{"formula": "FePtAuCu", "sg": "I-4m2", "xc": "MS2", "magnetic moment [μB per atom]": 0.9}
{"formula": "AlB2-type TiB₂", "xc": "PBEsol+DMFT", "largest lasting moment of a d shell in the paramagnet [μB]": 0.077, "largest instantaneous moment of a d shell [μB]": 1.552, "mass enhancement of the quasiparticles": 1.085}
{"formula": "AlBPSb", "sg": "Pm", "xc": "r²SCAN", "density of states within about 0.2 eV of the Fermi level [states/eV per atom]": 0.086}
{"formula": "HgO", "sg": "P3221", "case": "-1.5% biaxial strain in the (10-10) plane", "xc": "vdW-DF-C09", "remark": "doubtful", "hole mass (harmonic mean over directions) [m_e]": 0.997}
{"formula": "Pt₅Ag₃", "sg": "Amm2", "case": "+1% biaxial strain in the (001) plane, other dimensions held", "xc": "r²SCAN", "mean distance to the nearest neighbour [Å]": 2.759, "shortest distance from Ag to its first shell of neighbours [Å]": 2.726, "longest distance from Ag to its first shell of neighbours [Å]": 2.953}
{"formula": "Mg2HfZrN4", "sg": "P2/m", "xc": "LDA+U", "remark": "doubtful", "electron effective mass [electron masses]": 0.32}
{"formula": "CsIBr", "sg": "C2/m", "case": "C2/m order with 100% unlike pairs", "xc": "GGA-PBEsol", "remark": "doubtful", "hole mass (harmonic mean over directions) [m_e]": 1.362}
{"formula": "In₄Al₃P₄Bi₃", "sg": "R3m", "xc": "MACE-MPA-0 (machine-learned potential)", "shear modulus (Hill average) [GPa]": 17.10, "Young's modulus (Hill average) [GPa]": 46.55, "elastic constant C11 [GPa]": 81.34, "elastic constant C12 [GPa]": 43.47, "elastic constant C13 [GPa]": 41.37, "elastic constant C33 [GPa]": 88.89}
{"formula": "Pt3RuNi4", "sg": "Pmm2", "xc": "GGA-PBEsol", "remark": "without LO-TO splitting", "highest zone-center phonon [cm⁻¹]": 257}
{"formula": "BaCu2P2", "sg": "I4/mmm", "xc": "PET-OMat-S (machine-learned potential)", "lowest optical phonon at the zone centre (negative if imaginary) [cm⁻¹]": 66.56}
{"formula": "Ba₃MoO₆", "sg": "C2/m", "case": "+4.5% shear strain between [100] and [010]", "xc": "HSE06", "calculated band gap [eV]": 3.4}
{"formula": "K₄HgP₂", "sg": "R3̄m", "case": "+0.5% biaxial strain in the (11-20) plane", "xc": "GGA-PBEsol", "electron effective mass [electron masses]": 0.29}
{"formula": "moganite (SiO₂)", "case": "+0.8% biaxial strain in the (010) plane", "xc": "r²SCAN", "electron effective mass [electron masses]": 0.50, "measured": "SiO2 (amorphous): electron mass 0.5 m_e (film, tunnelling effective mass, thermally grown thin oxide, Fowler-Nordheim tunnelling)"}
{"formula": "IrGe", "sg": "Pnma", "xc": "SOGGA", "density of states within about 0.2 eV of the Fermi level [states/eV per atom]": 0.559}
{"formula": "InB3N2P2", "sg": "Pmm2", "case": "+3% biaxial strain in the (010) plane", "xc": "HSEsol", "onset of strong absorption (10 per μm) [eV]": 1.215, "reflectance at 589 nm [%]": 32.89, "refractive index at 589 nm": 3.083, "extinction coefficient at 589 nm": 1.305, "refractive index at 193 nm": 2.338, "extinction coefficient at 193 nm": 0.660}
{"formula": "MgCdZn₂Se₂S₂", "sg": "Cm", "xc": "GGA-PBEsol", "volume [Å³ per atom]": 23}
{"formula": "C₅₁H₃₃Cl₃O₄S₄", "sg": "P1", "xc": "rVV10", "volume [Å³ per atom]": 11, "measured": "volume 11.00 Å³/atom (150 K, diffraction)"}
{"formula": "Ba₃Ce₄O₉", "sg": "R3", "xc": "GGA-PBEsol", "density [g/cm³]": 6.394, "mean distance to the nearest neighbour [Å]": 2.358, "lattice constant a [Å]": 6.214, "lattice constant c [Å]": 26.01, "mean distance from the Ce site to its first shell of neighbours [Å]": 2.324}
{"formula": "PbS", "sg": "Amm2", "xc": "r²SCAN", "calculated band gap [eV]": 0.3, "measured": "PbS (NaCl type, Fm-3m): band gap 0.42 eV (300 K, direct)"}
{"formula": "C₂P₄O₄Se₃", "sg": "C2/c", "xc": "r²SCAN+D4", "lowest optical phonon at the zone centre (negative if imaginary) [cm⁻¹]": -38.62}
{"formula": "Zn₇Se₆Te", "sg": "R3m", "xc": "Stillinger-Weber (force field)", "elastic constant C44 [GPa]": 24.33, "Poisson's ratio (Hill average)": 0.314, "longitudinal speed of sound in a polycrystal [km/s]": 4.619, "transverse speed of sound in a polycrystal [km/s]": 2.404, "elastic Debye temperature [K]": 278.9}
{"formula": "CsCl-type RhIn", "sg": "Pm-3m", "case": "-0.5% biaxial strain in the (110) plane", "xc": "r²SCAN", "density of states within about 0.2 eV of the Fermi level [states/eV per atom]": 0.573, "mean Fermi velocity [10⁵ m/s]": 3.956, "energy relative to the unstrained cell [meV/atom]": 0.588, "mean in-plane stress, positive in tension [GPa]": -1.194}
{"formula": "naldrettite (Pd₂Sb)", "xc": "r²SCAN", "volume [Å³ per atom]": 18}
{"formula": "CaSnC₂O₆", "sg": "R3̄", "case": "+3% biaxial strain in the (0001) plane", "xc": "LDA", "electron effective mass [electron masses]": 1.10}
{"formula": "β-TaNO", "sg": "P2₁/c", "case": "at 5 GPa", "xc": "HSE06+BSE", "refractive index at 589 nm with excitons": 2.940}
{"formula": "Mo₃WTe₈", "sg": "Imm2", "case": "+1.5% biaxial strain in the (010) plane, other dimensions held", "xc": "rev-vdW-DF2", "calculated band gap [eV]": 0.7}
{"formula": "KCdCoF₆", "sg": "Imma", "xc": "r²SCAN", "magnetic moment [μB per atom]": 0.0}
{"formula": "Bi₃Te₂S₂", "sg": "C2/m", "xc": "OFR2", "volume [Å³ per atom]": 32}
{"formula": "SrSe", "sg": "Pm3̄m", "case": "on the lattice of BaSe", "xc": "r²SCAN", "electron effective mass [electron masses]": 0.43}
{"formula": "LiCdBN₂", "sg": "I4̄m2", "xc": "HSEsol", "electron effective mass [electron masses]": 0.47}
{"formula": "InSiTe₃", "case": "ultrathin sheet, +3% biaxial strain in its plane", "xc": "GGA-PBEsol", "calculated smallest direct gap [eV]": 0.899}
{"formula": "Ti₂Fe₂Rh₂InAl", "sg": "P4̄m2", "xc": "BEEF-vdW", "volume [Å³ per atom]": 14}